{"formula": "C₄H₉N₇", "sg": "#11", "observed": "volume = 9.42 Å³/atom (273 K, diffraction)", "xc": "rVV10", "atomic volume [Å³ per atom]": 8.9}
{"formula": "ordered Sr₁.₅Ca₀.₅Au₃Ag", "sg": "#22", "case": "at p = 2 GPa", "xc": "CHGNet 0.3.0 (machine-learned potential)", "atomic volume [Å³ per atom]": 24.3}
{"formula": "ordered NaBa₀.₅Sr₀.₂₅Ca₀.₂₅Bi", "sg": "#12", "xc": "SevenNet-0 (machine-learned potential)", "atomic volume [Å³ per atom]": 34.3}
{"formula": "LaPt₂Zn₂", "sg": "#123", "xc": "MACE-MPA-0 (machine-learned potential)", "atomic volume [Å³ per atom]": 19.9}
{"formula": "WPd₂Ag", "sg": "#123", "case": "at p = 16 GPa", "xc": "r2SCAN", "atomic volume [Å³ per atom]": 14.8}
{"formula": "BaAg₂SiS₃Se", "sg": "#1", "xc": "PBEsol", "atomic volume [Å³ per atom]": 23.1}
{"formula": "Li₄CdP₂", "sg": "#166", "xc": "r2SCAN", "atomic volume [Å³ per atom]": 19.0}
{"formula": "Ti₅Nb₄Al", "sg": "#123", "xc": "r2SCAN", "atomic volume [Å³ per atom]": 17.2}
{"formula": "ordered ZnS₀.₂₅Se₀.₇₅", "sg": "#25", "xc": "PBEsol", "atomic volume [Å³ per atom]": 21.5}
{"formula": "Fe₃Pt₈", "sg": "#12", "xc": "PBEsol", "atomic volume [Å³ per atom]": 14.3}
{"formula": "Nb₃Mn", "sg": "#129", "xc": "PET-OMat-S (machine-learned potential)", "remark": "not the ground state", "atomic volume [Å³ per atom]": 16.8}
{"formula": "Pd₃Co", "sg": "#194", "xc": "PET-OMat-S (machine-learned potential)", "atomic volume [Å³ per atom]": 14.4}
{"formula": "LuNi₆Se₈", "sg": "#225", "xc": "PET-OMat-S (machine-learned potential)", "atomic volume [Å³ per atom]": 24.3}
{"formula": "ordered PtSn₀.₅Ge₀.₅Se", "sg": "#4", "case": "-3% biaxial strain parallel to (001)", "xc": "MACE-MPA-0 (machine-learned potential)", "atomic volume [Å³ per atom]": 19.4}
{"formula": "Ru₂CuAl₆", "sg": "#12", "case": "ε_[100] = +1.2%, uniaxial", "xc": "SevenNet-l3i5 (machine-learned potential)", "remark": "doubtful: it relaxed to a cell whose proportions differ from the given one's by over 8%", "atomic volume [Å³ per atom]": 14.1}
{"formula": "RhCo₆", "sg": "#12", "xc": "PET-OMat-S (machine-learned potential)", "atomic volume [Å³ per atom]": 11.4}
{"formula": "Cu₃Co", "sg": "#71", "xc": "EAM (force field)", "atomic volume [Å³ per atom]": 12.1}
{"formula": "KBaSb", "sg": "F-43m", "xc": "PET-MAD-S 1.6+D3(BJ) (machine-learned potential)", "atomic volume [Å³ per atom]": 45.5}
{"formula": "MnSn₂O₂Cl₂", "sg": "#12", "case": "FM configuration", "xc": "rev-vdW-DF2", "atomic volume [Å³ per atom]": 19.9}
{"formula": "Co₂Pt₂Ni₃", "sg": "#12", "case": "ε_[010] = +1.6%, uniaxial", "xc": "PET-OMat-S (machine-learned potential)", "atomic volume [Å³ per atom]": 12.4}
{"formula": "C₅H₃I₂N", "sg": "#42", "case": "ε_[100] = +1.5%, uniaxial", "observed": "unstrained C5H3I2N (Fmm2): volume = 16.30 Å³/atom (148 K, diffraction)", "xc": "HSE06+D3", "atomic volume [Å³ per atom]": 17.3}
{"formula": "N", "sg": "#63", "case": "at p = 3 GPa", "xc": "rev-vdW-DF2", "atomic volume [Å³ per atom]": 15.3}
{"formula": "MgTi₂TaO₆", "sg": "#146", "case": "-1.6% biaxial strain parallel to (0001)", "xc": "PBEsol", "atomic volume [Å³ per atom]": 10.4}
{"formula": "Ge₃Se₄", "sg": "#12", "case": "-0.8% biaxial strain parallel to (010)", "xc": "MACE-MPA-0 (machine-learned potential)", "atomic volume [Å³ per atom]": 23.5}
{"formula": "Al₂WO₆", "sg": "#162", "xc": "WC", "atomic volume [Å³ per atom]": 9.4}
{"formula": "HfPdP", "sg": "P-62m", "xc": "r2SCAN", "atomic volume [Å³ per atom]": 15.7}
{"formula": "Co₂Al₃", "sg": "#139", "case": "at p = 1.5 GPa", "xc": "PBEsol", "atomic volume [Å³ per atom]": 12.0}
{"formula": "C₁₂H₁₆Cl₂AuN₄O₈", "sg": "#2", "xc": "rVV10", "atomic volume [Å³ per atom]": 9.9}
{"formula": "Mg₄Fe₆MoO₁₆", "sg": "#42", "xc": "PBE+U", "atomic volume [Å³ per atom]": 14.8}
{"formula": "ordered Rb₀.₅K₀.₅Cu₂Cl₂I", "sg": "#6", "xc": "PBEsol", "atomic volume [Å³ per atom]": 25.5}
{"formula": "MoS2", "sg": "Pa-3", "case": "at 2 GPa", "observed": "MoS2 (R3m) at ambient pressure: volume = 17.73 Å³/atom (diffraction)", "xc": "rev-vdW-DF2", "atomic volume [Å³ per atom]": 17.0}
{"formula": "FeIr₄Zn₂Sn", "sg": "#123", "xc": "MACE-MPA-0 (machine-learned potential)", "remark": "doubtful: it relaxed to a cell whose proportions differ from the given one's by over 8%", "atomic volume [Å³ per atom]": 14.7}